Calculated properties

- Eu2Pd4AsP3 [No. 38]: HSEsol average volume per atom 17.2 A^3/atom
- InGaAsSb [P4mm], -0.75% biaxial strain in the (001) plane: r²SCAN average volume per atom 25.7 A^3/atom
- Mg3BN3 [No. 194]: PET-MAD-S 1.6 (machine-learned potential) average volume per atom 12.4 A^3/atom [measured: volume 12.46 Å³/atom (diffraction)]
- CoPS [No. 198]: r²SCAN average volume per atom 13.2 A^3/atom
- BeO [No. 176], pressurized to 3 GPa: PBEsol average volume per atom 8.0 A^3/atom [measured: BeO (P63mc) at ambient pressure: volume 6.90 Å³/atom (diffraction)]
- AgBi3S6 [No. 2], [010] axis strained uniaxially by +0.8%: PBEsol average volume per atom 23.9 A^3/atom
- SbSAt [No. 11]: LDA+SOC average volume per atom 32.4 A^3/atom
- Ni3AgN [No. 221], -3% (001) biaxial strain: PET-OMat-S (machine-learned potential) average volume per atom 10.8 A^3/atom
- Mg2Zn5S7 [No. 160]: PBEsol average volume per atom 20.1 A^3/atom
- ordered SrS0.75Se0.25 [No. 221]: SCAN+rVV10 average volume per atom 28.1 A^3/atom
- Sc2AlF9 [No. 164], -2.4% (0001) biaxial strain: r²SCAN average volume per atom 14.4 A^3/atom
- antifluorite Mg2Ge [Fm-3m]: LDA average volume per atom 21.1 A^3/atom
- Hf2ZrInC [No. 123]: LDA average volume per atom 17.7 A^3/atom
- RbCsAg4P2 [No. 119]: PBEsol average volume per atom 31.2 A^3/atom
- Ba2ZrTaO6 [No. 225]: rMS-RPBEl average volume per atom 14.5 A^3/atom
- KAlSeTe [I212121], +3.6% uniaxial strain along [010]: r²SCAN+SOC average volume per atom 32.9 A^3/atom
- SnPbTi2O6 [No. 99]: OFR2 average volume per atom 13.0 A^3/atom
- CoPtSi2 [No. 31]: PBEsol average volume per atom 13.2 A^3/atom
- LaHTeSe [No. 6]: r²SCAN average volume per atom 27.7 A^3/atom
- CaSc2Cu3 [P4/mmm]: HSE12s average volume per atom 19.4 A^3/atom
- Ba2WO5 [Pnma], +1.2% uniaxial strain along [100]: PBEsol average volume per atom 15.1 A^3/atom
- irarsite (IrAsS) [No. 198]: r²SCAN average volume per atom 16.4 A^3/atom
- LaAlSi2 [P-3m1]: r²SCAN average volume per atom 21.7 A^3/atom [measured: volume 21.80 Å³/atom (diffraction)]
- ordered HfS1.5Se0.5 [No. 6], -0.75% (100) biaxial strain: HSE06+D3 average volume per atom 23.2 A^3/atom